First-principles data

r-BN in R3m, at 3 GPa
functional: r²SCAN+rVV10
remark: without LO-TO splitting
top optical phonon: 1377 cm-1
measured: BN (rhombohedral, ABC stacking, R3m) at ambient pressure: highest zone-centre phonon 1366 cm⁻¹ (powder, Raman spectroscopy)

Ag4HfTe3S in Cm
functional: HSE06
remark: without LO-TO splitting
top optical phonon: 352 cm-1

rock-salt YN in Fm-3m, +0.5% biaxial strain in the (001) plane
functional: PBEsol
remark: without LO-TO splitting
top optical phonon: 208 cm-1

Mo3NbN4 in I4/mmm, No. 139
functional: PET-OMAD-S (machine-learned potential)
remark: without LO-TO splitting
top optical phonon: 547 cm-1

NbCo2Ti in Fm-3m
functional: HSE03
remark: without LO-TO splitting
top optical phonon: 259 cm-1

Sr2PtH4 in I4/mmm, No. 139, (001) plane strained biaxially by -2%
functional: optB88-vdW
remark: without LO-TO splitting
top optical phonon: 1977 cm-1

NaTaO3 in R-3, No. 148
functional: PBEsol
remark: without LO-TO splitting
top optical phonon: 781 cm-1

hcp Al, strained +2.4% in shear between [1-100] and [0001]
functional: r2SCAN
remark: without LO-TO splitting
top optical phonon: 340 cm-1

Mg2Si2Bi3Sb in C2, No. 5
functional: PBEsol
remark: without LO-TO splitting
top optical phonon: 312 cm-1

K2BaTa2O7 in I4/mmm
functional: r2SCAN
remark: without LO-TO splitting
top optical phonon: 819 cm-1

Ti4NbWAl6 in C2/m, No. 12
functional: PET-OMat-S (machine-learned potential)
remark: without LO-TO splitting
top optical phonon: 329 cm-1

BaRh2Sn in R-3m, No. 166, -1.5% uniaxial strain parallel to [0001]
functional: PET-OMAD-S (machine-learned potential)
remark: without LO-TO splitting
top optical phonon: 216 cm-1

TaNiGa in I4mm, No. 107
functional: MACE-MPA-0 (machine-learned potential)
remark: without LO-TO splitting
top optical phonon: 209 cm-1

BaAu2SiTe3Se in P1, No. 1, +1.6% uniaxial strain parallel to [100]
functional: r2SCAN
remark: without LO-TO splitting
top optical phonon: 382 cm-1

Cu4SnSiS6 in Cm, No. 8, -3.6% biaxial strain in (001), no Poisson relaxation
functional: r2SCAN
remark: without LO-TO splitting
top optical phonon: 566 cm-1

SrPb2SnO in P4/mmm, No. 123, lattice fixed to that of Ba2SrSnO
functional: PBEsol
remark: without LO-TO splitting
top optical phonon: 192 cm-1